First-principles data

When the lead mercury beryllium telluride PbHgBe$_{2}$Te$_{4}$ (P3m1) is calculated with PBEsol, the atomic volume is 29.2 A^3/atom.

When Heusler ZrNi$_{2}$Ga is calculated with HSE06, the atomic volume is 13.9 A^3/atom. Experimentally, it has a volume of 14.21 Å³/atom (diffraction).